DFT results

We ran PET-OMAD-S (machine-learned potential) on h-WO$_3$ (#191) and found that its Voigt–Reuss–Hill shear modulus is 111.2 GPa, its E$_{Hill}$ is 275.7 GPa and its total energy with respect to the Pm$\bar{3}$m structure is 3.35 meV/atom.
When cubic NiCu$_7$ (#225) is calculated with EAM (force field), the Voigt–Reuss–Hill shear modulus is 52.31 GPa, the E$_{Hill}$ is 139.9 GPa, the elastic constant C$_{11}$ is 178.6 GPa, the elastic constant C$_{12}$ is 125.9 GPa and the elastic constant C$_{44}$ is 82.49 GPa.
When orthorhombic Al$_3$AsSb$_2$ (#44) is calculated with PET-MAD-S 1.6 (machine-learned potential), the Voigt–Reuss–Hill shear modulus is 31.65 GPa, the E$_{Hill}$ is 79.76 GPa, the Voigt-Reuss-Hill Poisson ratio ν$_{VRH}$ is 0.260, the Vickers hardness predicted by an empirical model is 4.779 GPa, the longitudinal sound velocity v$_l$ (polycrystalline) is 4.901 km/s and the shear sound speed (polycrystalline) is 2.791 km/s.
When rhombohedral CoNi$_2$Cu$_2$ (#160) is calculated with SevenNet-l3i5 (machine-learned potential), the Voigt–Reuss–Hill shear modulus is 64.14 GPa, the E$_{Hill}$ is 174.1 GPa, the elastic constant C$_{11}$ is 322.6 GPa, the elastic constant C$_{12}$ is 165.0 GPa, the elastic constant C$_{13}$ is 136.3 GPa and the elastic constant C$_{33}$ is 311.1 GPa.
When tetragonal MnFeCo$_3$Ni$_3$ (#99) is calculated with MACE-MPA-0 (machine-learned potential), the Voigt–Reuss–Hill shear modulus is 83.89 GPa, the E$_{Hill}$ is 215.6 GPa, the elastic constant C$_{11}$ is 224.9 GPa, the elastic constant C$_{12}$ is 126.1 GPa, the elastic constant C$_{13}$ is 139.5 GPa and the elastic constant C$_{33}$ is 249.2 GPa.
We ran DFT-LDA on cubic Li$_2$InBi (#225) (at a pressure of 2 GPa) and found that its Voigt–Reuss–Hill shear modulus is 20.62 GPa, its E$_{Hill}$ is 53.62 GPa, its elastic constant C$_{11}$ is 73.71 GPa, its elastic constant C$_{12}$ is 30.24 GPa, its elastic constant C$_{44}$ is 19.91 GPa and its Voigt-Reuss-Hill Poisson ratio ν$_{VRH}$ is 0.300.
When CaCdSi2O6 (C2/c) is calculated with SevenNet-l3i5 (machine-learned potential), the Voigt–Reuss–Hill shear modulus is 31.65 GPa, the E$_{Hill}$ is 83.14 GPa, the Voigt-Reuss-Hill Poisson ratio ν$_{VRH}$ is 0.314, the longitudinal sound velocity v$_l$ (polycrystalline) is 5.416 km/s, the shear sound speed (polycrystalline) is 2.823 km/s and the Debye temperature derived from elastic moduli is 402.7 K.
We ran PET-OMat-S (machine-learned potential) on orthorhombic Mg$_3$HgS$_2$Se$_2$ (#25) and found that its Voigt–Reuss–Hill shear modulus is 17.00 GPa and its E$_{Hill}$ is 45.65 GPa.
When hexagonal Zr$_4$GeAlC$_2$ (#187) is calculated with SevenNet-0 (machine-learned potential), the Voigt–Reuss–Hill shear modulus is 45.00 GPa, the E$_{Hill}$ is 120.1 GPa, the elastic constant C$_{11}$ is 172.8 GPa, the elastic constant C$_{12}$ is 84.70 GPa, the elastic constant C$_{13}$ is 98.94 GPa and the elastic constant C$_{33}$ is 179.0 GPa.
We ran DFT (PBE) on trigonal S (#152) and found that its Voigt–Reuss–Hill shear modulus is 3.71 GPa, its E$_{Hill}$ is 9.28 GPa, its elastic constant C$_{11}$ is 1.71 GPa, its elastic constant C$_{12}$ is 0.60 GPa and its elastic constant C$_{13}$ is 1.03 GPa. Measurements on S (Fddd) find a Young's modulus of 19.5 GPa. Measurements on S (orthorhombic, Fddd) find a shear modulus of 5.3 GPa (single crystal, 298 K, isotropic aggregate value).
When trigonal Hf$_4$Sn$_2$CN (#164) is calculated with PET-OMat-S (machine-learned potential), the Voigt–Reuss–Hill shear modulus is 77.18 GPa, the E$_{Hill}$ is 196.4 GPa, the elastic constant C$_{11}$ is 224.2 GPa, the elastic constant C$_{12}$ is 91.91 GPa, the elastic constant C$_{13}$ is 102.5 GPa and the elastic constant C$_{33}$ is 256.0 GPa.
We ran DFT (PBEsol) on tetragonal In$_3$As$_2$Sb (#119) and found that its Voigt–Reuss–Hill shear modulus is 24.26 GPa, its E$_{Hill}$ is 62.95 GPa, its elastic constant C$_{11}$ is 89.41 GPa, its elastic constant C$_{12}$ is 25.42 GPa, its elastic constant C$_{13}$ is 41.02 GPa and its elastic constant C$_{33}$ is 72.56 GPa.
We ran PET-OMAD-S (machine-learned potential) on Ta4VC5 (R-3m) and found that its Voigt–Reuss–Hill shear modulus is 167.9 GPa, its E$_{Hill}$ is 424.6 GPa, its elastic constant C$_{11}$ is 513.2 GPa, its elastic constant C$_{12}$ is 173.1 GPa, its elastic constant C$_{13}$ is 219.3 GPa and its elastic constant C$_{33}$ is 457.5 GPa.
We ran MACE-MPA-0+D3(BJ) (machine-learned potential) on rhombohedral Li$_2$TaVO$_6$ (#148) (keeping the Li$_2$TaAsO$_6$ lattice) and found that its Voigt–Reuss–Hill shear modulus is 101.2 GPa, its E$_{Hill}$ is 255.6 GPa, its elastic constant C$_{11}$ is 322.5 GPa, its elastic constant C$_{12}$ is 94.04 GPa, its elastic constant C$_{13}$ is 128.6 GPa and its elastic constant C$_{33}$ is 270.0 GPa.
We ran PET-OMat-S (machine-learned potential) on trigonal Hf$_2$ZrCN$_2$ (#164) and found that its Voigt–Reuss–Hill shear modulus is 150.0 GPa, its E$_{Hill}$ is 372.4 GPa, its elastic constant C$_{11}$ is 437.6 GPa, its elastic constant C$_{12}$ is 134.0 GPa, its elastic constant C$_{13}$ is 153.5 GPa and its elastic constant C$_{33}$ is 405.9 GPa.
When cubic BaMgGe (#216) is calculated with SevenNet-l3i5 (machine-learned potential), the Voigt–Reuss–Hill shear modulus is 11.95 GPa, the E$_{Hill}$ is 32.56 GPa, the elastic constant C$_{11}$ is 71.31 GPa, the elastic constant C$_{12}$ is 23.47 GPa, the elastic constant C$_{44}$ is 7.21 GPa and the Voigt-Reuss-Hill Poisson ratio ν$_{VRH}$ is 0.362.
When tetragonal GeO$_2$ (#136) (keeping the TiO$_2$ lattice) is calculated with DFT (PBE), the Voigt–Reuss–Hill shear modulus is 93.40 GPa, the E$_{Hill}$ is 218.4 GPa, the elastic constant C$_{11}$ is 152.1 GPa, the elastic constant C$_{12}$ is 32.17 GPa and the elastic constant C$_{13}$ is 99.37 GPa. Measurements on unstrained GeO2 (P42/mnm) find a C13 of 187.4 GPa (single crystal, ultrasonics). Measurements on unstrained GeO2 (rutile structure, P42/mnm) find a shear modulus of 150.8 GPa (298 K, isotropic average), a C11 of 337.2 GPa (298 K) and a C12 of 188.2 GPa (298 K). Measurements on unstrained GeO2 (tetragonal, P42/mnm) find a Young's modulus of 378 GPa (isotropic average).
When MoCoSi (F-43m) is calculated with PET-OMat-S (machine-learned potential), the Voigt–Reuss–Hill shear modulus is 66.33 GPa, the E$_{Hill}$ is 176.9 GPa, the elastic constant C$_{11}$ is 268.4 GPa, the elastic constant C$_{12}$ is 130.9 GPa, the elastic constant C$_{44}$ is 64.76 GPa and the Voigt-Reuss-Hill Poisson ratio ν$_{VRH}$ is 0.333.
When cubic ScSe (#225) (keeping the YSe lattice) is calculated with PET-OMat-S (machine-learned potential), the Voigt–Reuss–Hill shear modulus is 18.99 GPa, the E$_{Hill}$ is 48.98 GPa, the elastic constant C$_{11}$ is 78.29 GPa, the elastic constant C$_{12}$ is 19.11 GPa, the elastic constant C$_{44}$ is 14.00 GPa and the Voigt-Reuss-Hill Poisson ratio ν$_{VRH}$ is 0.290.
We ran PET-OMAD-S (machine-learned potential) on tetragonal Li$_2$Cd$_5$ (#127) and found that its Voigt–Reuss–Hill shear modulus is 12.01 GPa, its E$_{Hill}$ is 32.97 GPa, its elastic constant C$_{11}$ is 75.32 GPa, its elastic constant C$_{12}$ is 30.94 GPa, its elastic constant C$_{13}$ is 24.27 GPa and its elastic constant C$_{33}$ is 78.92 GPa.
When monoclinic Ga$_5$InP$_4$As$_2$ (#8) is calculated with GFN1-xTB (tight binding), the Voigt–Reuss–Hill shear modulus is 34.90 GPa, the E$_{Hill}$ is 89.16 GPa, the Voigt-Reuss-Hill Poisson ratio ν$_{VRH}$ is 0.277, the Vickers hardness predicted by an empirical model is 5.270 GPa, the longitudinal sound velocity v$_l$ (polycrystalline) is 5.077 km/s and the shear sound speed (polycrystalline) is 2.818 km/s.
We ran optB88-vdW on rock-salt CdS (#225) and found that its Voigt–Reuss–Hill shear modulus is 36.80 GPa, its E$_{Hill}$ is 94.90 GPa, its energy relative to wurtzite is 55.12 meV/atom, its Voigt-Reuss-Hill Poisson ratio ν$_{VRH}$ is 0.289, its longitudinal sound velocity v$_l$ (polycrystalline) is 4.651 km/s and its shear sound speed (polycrystalline) is 2.532 km/s. In experiments on CdS (P63mc), the Young's modulus is 45 GPa, the longitudinal speed of sound is 4.5 km/s (300 K) and the transverse speed of sound is 1.8 km/s (300 K). In experiments on CdS (hexagonal, P63mc), the shear modulus is 15 GPa (polycrystal, 293 K) and the Poisson's ratio is 0.38 (293 K, polycrystal average from single-crystal data).
When tetragonal LaPrV$_2$O$_6$ (#123) is calculated with CHGNet 0.3.0 (machine-learned potential), the Voigt–Reuss–Hill shear modulus is 37.19 GPa, the E$_{Hill}$ is 103.6 GPa, the elastic constant C$_{11}$ is 202.4 GPa, the elastic constant C$_{12}$ is 141.0 GPa, the elastic constant C$_{13}$ is 137.5 GPa and the elastic constant C$_{33}$ is 214.1 GPa.
We ran PET-MAD-S 1.6 (machine-learned potential) on cubic ZrZn$_3$ (#221) (keeping the ZrHg$_3$ lattice) and found that its Voigt–Reuss–Hill shear modulus is 13.44 GPa, its E$_{Hill}$ is 35.67 GPa, its elastic constant C$_{11}$ is 43.77 GPa, its elastic constant C$_{12}$ is 29.70 GPa, its elastic constant C$_{44}$ is 20.69 GPa and its Voigt-Reuss-Hill Poisson ratio ν$_{VRH}$ is 0.327.
When Eu2STe (P4/mmm) is calculated with SevenNet-l3i5 (machine-learned potential), the Voigt–Reuss–Hill shear modulus is 24.25 GPa, the E$_{Hill}$ is 59.62 GPa, the elastic constant C$_{11}$ is 66.05 GPa, the elastic constant C$_{12}$ is 31.84 GPa, the elastic constant C$_{13}$ is 10.21 GPa and the elastic constant C$_{33}$ is 93.56 GPa.
We ran SevenNet-l3i5 (machine-learned potential) on rhombohedral WNi (#166) (remark: doubtful: the cell is unstable against strain in DFT) and found that its Voigt–Reuss–Hill shear modulus is 65.51 GPa, its E$_{Hill}$ is 181.9 GPa, its elastic constant C$_{11}$ is 376.2 GPa, its elastic constant C$_{12}$ is 233.9 GPa, its elastic constant C$_{13}$ is 197.6 GPa and its elastic constant C$_{33}$ is 434.7 GPa.
We ran MACE-MPA-0 (machine-learned potential) on trigonal GdY$_2$N$_3$ (#164) and found that its Voigt–Reuss–Hill shear modulus is 115.5 GPa, its E$_{Hill}$ is 279.1 GPa, its elastic constant C$_{11}$ is 316.0 GPa, its elastic constant C$_{12}$ is 82.74 GPa, its elastic constant C$_{13}$ is 79.15 GPa and its elastic constant C$_{33}$ is 320.6 GPa.
When trigonal Hg$_3$Zn$_3$S$_5$Se (#156) is calculated with MACE-MPA-0+D3(BJ) (machine-learned potential), the Voigt–Reuss–Hill shear modulus is 17.86 GPa, the E$_{Hill}$ is 48.81 GPa, the elastic constant C$_{11}$ is 80.64 GPa, the elastic constant C$_{12}$ is 47.86 GPa, the elastic constant C$_{13}$ is 44.49 GPa and the elastic constant C$_{33}$ is 120.1 GPa.
We ran MACE-MPA-0 (machine-learned potential) on orthorhombic SrPbTi$_2$O$_6$ (#63) and found that its Voigt–Reuss–Hill shear modulus is 86.27 GPa, its E$_{Hill}$ is 222.2 GPa, its maximum zone-centre vibrational frequency of the computational cell is 768.1 cm-1, its Voigt-Reuss-Hill Poisson ratio ν$_{VRH}$ is 0.288, its longitudinal sound velocity v$_l$ (polycrystalline) is 6.675 km/s and its shear sound speed (polycrystalline) is 3.642 km/s.
When alpha-SnO (initial space group Cmce) is calculated with r2SCAN+D3(BJ)-ATM, the Voigt–Reuss–Hill shear modulus is 28.39 GPa, the E$_{Hill}$ is 69.65 GPa, the elastic constant C$_{11}$ is 107.4 GPa, the elastic constant C$_{12}$ is 94.47 GPa, the elastic constant C$_{13}$ is 12.98 GPa and the elastic constant C$_{33}$ is 34.89 GPa.
When trigonal In$_2$Ga$_5$AlP$_8$ (#156) is calculated with PET-OMAD-S (machine-learned potential), the Voigt–Reuss–Hill shear modulus is 38.52 GPa, the E$_{Hill}$ is 98.51 GPa, the elastic constant C$_{11}$ is 127.4 GPa, the elastic constant C$_{12}$ is 53.10 GPa, the elastic constant C$_{13}$ is 37.24 GPa and the elastic constant C$_{33}$ is 158.7 GPa.
When hexagonal MgIn$_2$GeO$_6$ (#187) is calculated with MACE-MPA-0 (machine-learned potential), the Voigt–Reuss–Hill shear modulus is 47.80 GPa, the E$_{Hill}$ is 128.6 GPa, the elastic constant C$_{11}$ is 211.2 GPa, the elastic constant C$_{12}$ is 145.5 GPa, the elastic constant C$_{13}$ is 100.4 GPa and the elastic constant C$_{33}$ is 164.9 GPa.